DFT results

| Crystal | Symmetry | System | Functional | Volume [Å³ per atom] | expt. |
|---|---|---|---|---|---|
| CdB2O4 | Pca21 | - | r2SCANh | 10.6 | - |
| ScFe2Si2 | Pbcm | no spin | r2SCAN | 12.7 | ScFe2Si2 (Pbcm): volume = 13.44 Å³/atom (diffraction) |
| As1 Be1 Rb1 | C2/m, No. 12 | - | r2SCAN+rVV10 | 27.5 | - |
| As3 Ge3 K1 | Pnma, No. 62 | - | r2SCAN+rVV10 | 25.3 | - |